Within PET-OMat-S (machine-learned potential), Pb2SnS3 (Pmmn) is found to have a mean atomic volume of 26.6 Å³/atom. Within r2SCAN, NiAl<sub>7</sub> (Fm-3m) is found to have a mean atomic volume of 14.8 Å³/atom. Within PBEsol, Cr<sub>2</sub>Ta<sub>2</sub>C<sub>3</sub> (C2/m) (+1% isotropic strain within the (010) plane) is found to have a mean atomic volume of 10.8 Å³/atom. TeSe<sub>3</sub>O<sub>8</sub> (Pm) was studied in SevenNet-0+D3(BJ) (machine-learned potential), where its mean atomic volume equals 14.8 Å³/atom. Within HSE06, NiAg<sub>3</sub> (C2/m) (remark: doubtful) is found to have a mean atomic volume of 16.5 Å³/atom. Within PBEsol, HfZrNbN2 (R3m) is found to have a mean atomic volume of 13.3 Å³/atom. Within optB88-vdW, ZnPd<sub>2</sub>Al<sub>4</sub> (Cmmm) is found to have a mean atomic volume of 16.2 Å³/atom. Sc<sub>3</sub>GaO (Pm-3m) was studied in r2SCAN, where its mean atomic volume equals 16.4 Å³/atom. W2Al (I4/mmm) was studied in HSE06, where its mean atomic volume equals 15.5 Å³/atom. SiC (Pnnm) was studied in PBEsol, where its mean atomic volume equals 10.8 Å³/atom. As measured, SiC (R3m) has a volume of 10.33 Å³/atom (diffraction). SrLaAgGe (F-43m) was studied in HSE06, where its mean atomic volume equals 27.9 Å³/atom. Within r2SCAN, Sn<sub>4</sub>S<sub>2</sub>SeTe (I-4m2) (under 1.5 GPa) is found to have a mean atomic volume of 26.6 Å³/atom. CdNiC<sub>2</sub>O<sub>6</sub> (R-3) (+1% isotropic strain within the (0001) plane) was studied in PBEsol, where its mean atomic volume equals 10.1 Å³/atom. Within LDA, CsOsF6 (R-3) (-3% uniaxial strain along [1-100]) is found to have a mean atomic volume of 14.6 Å³/atom. IrCo<sub>2</sub>Al<sub>3</sub> (Cmmm) was studied in optB86b-vdW, where its mean atomic volume equals 12.2 Å³/atom. CaHfSb2 (R3m) was studied in r2SCAN, where its mean atomic volume equals 28.4 Å³/atom. zinc-blende AlAs (F-43m) was studied in SG4, where its mean atomic volume equals 22.7 Å³/atom. Measurements on it find a volume of 22.67 Å³/atom (diffraction). Within LDA, InAl4P3As2 (R3m) (at 4.5 GPa) is found to have a mean atomic volume of 20.8 Å³/atom. Nb<sub>3</sub>TiRh<sub>2</sub> (P4mm) was studied in r2SCAN+SOC, where its mean atomic volume equals 16.4 Å³/atom. BaSr3Zn2As2Sb2 (Pm) was studied in HSE06, where its mean atomic volume equals 32.4 Å³/atom. Within rVV10, ZrP<sub>2</sub>O<sub>6</sub>F<sub>2</sub> (P-3m1) is found to have a mean atomic volume of 13.9 Å³/atom. HfRuIrAl (F-43m) was studied in PET-OMat-S (machine-learned potential), where its mean atomic volume equals 15.5 Å³/atom. BaSrScSbO<sub>6</sub> (Cm) was studied in r2SCAN, where its mean atomic volume equals 13.5 Å³/atom. Within PET-OMAD-S+D3(BJ) (machine-learned potential), In<sub>3</sub>Ga<sub>2</sub>Al<sub>2</sub>As<sub>7</sub> (R3m) is found to have a mean atomic volume of 24.3 Å³/atom. Within HSE06, InGaS<sub>2</sub>Se (Cm) is found to have a mean atomic volume of 25.6 Å³/atom. zinc-blende MgSe (F-43m) was studied in PBEsol, where its mean atomic volume equals 26.2 Å³/atom. Within PBEsol, BaZnO<sub>2</sub> (P3<sub>1</sub>21) (uniaxially strained by -3.6% along [0001]) is found to have a mean atomic volume of 16.2 Å³/atom. Experiment gives unstrained BaZnO2 (P3121) a volume of 17.00 Å³/atom (diffraction). Pd<sub>5</sub>Ag<sub>3</sub> (Cmmm) was studied in EAM (force field), where its mean atomic volume equals 15.4 Å³/atom. HfZrN<sub>2</sub>O (I4mm) (under 6 GPa) was studied in PBEsol, where its mean atomic volume equals 16.7 Å³/atom. Within PET-OMat-S (machine-learned potential), Mg<sub>3</sub>Zn<sub>3</sub>S<sub>4</sub>Te<sub>2</sub> (P3m1) is found to have a mean atomic volume of 24.9 Å³/atom. Within r2SCAN, Ga<sub>3</sub>PAsSb (Imm2) is found to have a mean atomic volume of 23.8 Å³/atom. Within LDA, HfS (I4<sub>1</sub>md) is found to have a mean atomic volume of 16.3 Å³/atom.